crystal & symmetry & case & method & remark & result & observed \\
\hline
V6RhPd & Pm-3 & - & BEEF-vdW & - & density of states within about 0.2 eV of the Fermi level 1.266 states/eV per atom & - \\
indium(II) telluride (InTe) & C2/m & - & r²SCAN+D3(BJ) & without LO-TO splitting & highest zone-center phonon frequency 206 cm⁻¹ & - \\
Ruddlesden-Popper distrontium titanate & I4/mmm & shear strain of +3% between the [100] and [001] directions & DFT (r2SCAN) & without LO-TO splitting & highest zone-center phonon frequency 565 cm⁻¹ & unstrained Sr2TiO4 (I4/mmm): highest zone-centre phonon = 578 cm⁻¹ (powder, Raman) \\
K2BeGeTe4 & I-4 & +3% biaxial strain in (001), no Poisson relaxation & hybrid DFT (HSE06) & - & calculated band gap 1.59 eV & - \\
GeSi4C4Sn & I-4 & - & optB88-vdW & doubtful: it includes the strain energy of another functional's geometry & formation energy 0.16 eV per atom & - \\
AuCu2Al & Pmmm & - & DFT-PBEsol & - & formation energy -0.19 eV per atom & - \\
ordered SrS0.25Se0.75 & P4/mmm & - & HSE03 & - & lowest optical phonon at the zone centre (negative if imaginary) 51.74 cm⁻¹ & - \\
In2Ga2PAs3 & P3m1 & - & DFT (r2SCAN) & - & calculated band gap 0.17 eV & - \\